Eu2CuZn [R3m, No. 160] | rVV10 (remark: doubtful) | density of electronic states g(E) within roughly 0.2 eV on either side of the Fermi level 1.446 states/eV per atom
NiSn4 [I4/mmm, No. 139], -2.4% biaxial strain in the (001) plane | SCAN | density of electronic states g(E) within roughly 0.2 eV on either side of the Fermi level 0.421 states/eV per atom
MgTiCuZn [F-43m, No. 216], +1% biaxial strain in the (110) plane | DFT-LDA | density of electronic states g(E) within roughly 0.2 eV on either side of the Fermi level 0.519 states/eV per atom | average Fermi velocity 4.210 10⁵ m/s | strain energy per atom 2.145 meV atom⁻¹ | ⟨σ_∥⟩ (tension positive) 2.234 GPa
Heusler HfRu2Sn [Fm-3m] | SCAN | density of electronic states g(E) within roughly 0.2 eV on either side of the Fermi level 0.084 states/eV per atom
TaW5 [Cmmm, No. 65], -1.2% uniaxial strain along [001] | GGA-PBEsol | density of electronic states g(E) within roughly 0.2 eV on either side of the Fermi level 0.372 states/eV per atom | strain energy per atom 2.646 meV atom⁻¹ | uniaxial stress (+ tensile, − compressive) -4.484 GPa
D019 Fe3Ga [P63/mmc, No. 194] | PBEsol+SOC | density of electronic states g(E) within roughly 0.2 eV on either side of the Fermi level 0.764 states/eV per atom | maximum local spin moment 2.142 Bohr magnetons | highest atom-resolved orbital moment m_L in absolute value 0.050 Bohr magnetons [measured: Fe3Ga (Fm-3m): ordered moment = 1.7 μB (for Fe)]
NbMoSe3Te [P3m1, No. 156], -2% biaxial strain in the (0001) plane | HISS+SOC | density of electronic states g(E) within roughly 0.2 eV on either side of the Fermi level 0.356 states/eV per atom
CsCl-type VRu, -1.5% biaxial strain in the (110) plane | HSE | density of electronic states g(E) within roughly 0.2 eV on either side of the Fermi level 1.135 states/eV per atom | average Fermi velocity 3.998 10⁵ m/s | strain energy per atom 4.916 meV atom⁻¹ | ⟨σ_∥⟩ (tension positive) -3.807 GPa
Sc2CH2 [P-3m1], +1% biaxial strain in the (0001) plane, other dimensions held | r²SCAN+rVV10 | density of electronic states g(E) within roughly 0.2 eV on either side of the Fermi level 0.119 states/eV per atom | strain energy per atom 2.175 meV atom⁻¹ | ⟨σ_∥⟩ (tension positive) 3.187 GPa
CuPt2Zn [I-4m2, No. 119] | rev-vdW-DF2 | density of electronic states g(E) within roughly 0.2 eV on either side of the Fermi level 0.638 states/eV per atom | average Fermi velocity 4.164 10⁵ m/s
Zr3W3Ge2Si [P-62m, No. 189] | SCAN | density of electronic states g(E) within roughly 0.2 eV on either side of the Fermi level 0.986 states/eV per atom
HfTaTi2N4 [I4/mmm, No. 139], on the lattice of HfZrTi2N4 | r²SCAN | density of electronic states g(E) within roughly 0.2 eV on either side of the Fermi level 0.452 states/eV per atom